* MoP in P-6m2, -2.4% biaxial strain in the (0001) plane: r²SCAN volume 14.0 Å³ per atom [experiment: unstrained MoP (P-6m2): volume 14.35 Å³/atom (diffraction)]
* PdCuAuBi in F-43m, at 5 GPa: r²SCAN density of states within about 0.2 eV of the Fermi level 0.263 states/eV per atom, mean Fermi velocity 8.668 10⁵ m/s
* Ni2AgSn in Fm-3m: GGA-PBEsol lattice constant a 6.088 Å, density 10.13 g/cm³, mean distance to the nearest neighbour 2.636 Å, shortest distance from Sn to its first shell of neighbours 2.636 Å, longest distance from Sn to its first shell of neighbours 2.636 Å
* CsNa2NiF5 in P4/mbm: PBE+U lattice constant a 6.980 Å, lattice constant c 5.969 Å
* MgZnAl4O8 in F-43m: GGA-PBEsol energy of formation -2.88 eV per atom
* ordered SnCdPI0.5Br0.5, free-standing 2D crystal, lattice parameters set to Sn2Ge2P2IBr values: GGA-PBEsol density of states within about 0.2 eV of the Fermi level 0.189 states/eV per atom
* GaS, free-standing 2D crystal, uniaxially strained by -0.8% along a shortest lattice vector: SCAN ionization potential 6.53 eV
* rocksalt ScN, (111) in-plane biaxial strain of +2%: GGA-PBEsol (remark: without LO-TO splitting) top optical phonon 281 cm⁻¹ [experiment: ScN (Fm-3m): highest zone-centre phonon 340.7 cm⁻¹ (film, spectroscopic ellipsometry)]
* Ta in Im-3m: r2SCAN+rVV10 density of states within about 0.2 eV of the Fermi level 1.246 states/eV per atom, mean Fermi velocity 6.221 10⁵ m/s, shear modulus (Hill average) 69.16 GPa, Young's modulus (Hill average) 186.6 GPa, elastic constant C11 280.5 GPa, elastic constant C12 168.1 GPa [experiment: shear modulus 68.9 GPa (fiber), Young's modulus 186 GPa (bulk), C11 260.2 GPa (bcc, 298 K), C12 160.8 GPa (single crystal, 300 K)]
* HfW2Ge3Si3 in I4mm: PET-OMat-S (machine-learned potential) shear modulus (Hill average) 111.0 GPa, Young's modulus (Hill average) 270.8 GPa, elastic constant C11 253.2 GPa, elastic constant C12 135.9 GPa, elastic constant C13 83.66 GPa, elastic constant C33 338.3 GPa
* Ba3Fe4As4 in Pmmm: GGA-PBE calculated gap between filled and empty bands at the mesh's k-points, which can be wider than the band gap (0 if under 0.1 eV) 0.00 eV
* PdRuSi2 in P2_1/m, (001)-plane biaxial strain: +2%, cell clamped out of plane: GGA-PBE energy relative to the unstrained cell 13.25 meV/atom, mean in-plane stress, positive in tension 7.181 GPa
* Ga3AlSb3As in Amm2, -1.2% biaxial strain in the (001) plane: LDA energy relative to the unstrained cell 2.300 meV/atom, mean in-plane stress, positive in tension -1.169 GPa
* Li2LuCl5 in I4/m, -0.75% uniaxial strain along [110]: LDA lattice constant c 5.234 Å, density 3.584 g/cm³, mean distance to the nearest neighbour 2.347 Å, shortest distance from Cl to its first shell of neighbours 2.272 Å, longest distance from Cl to its first shell of neighbours 2.617 Å, mean transverse strain 0.204 %
* NbW3Se8 in P-6m2: PBE+D3(BJ) density 8.769 g/cm³, mean distance to the nearest neighbour 2.548 Å, lattice constant a 3.313 Å, lattice constant c 25.42 Å, mean distance from the W site to its 6 nearest neighbours 2.540 Å
* Ba2YTaO6 in P4/mmm, -1% uniaxial strain along [110]: GGA-PBEsol energy relative to the unstrained cell 1.432 meV/atom, uniaxial stress, positive in tension -2.846 GPa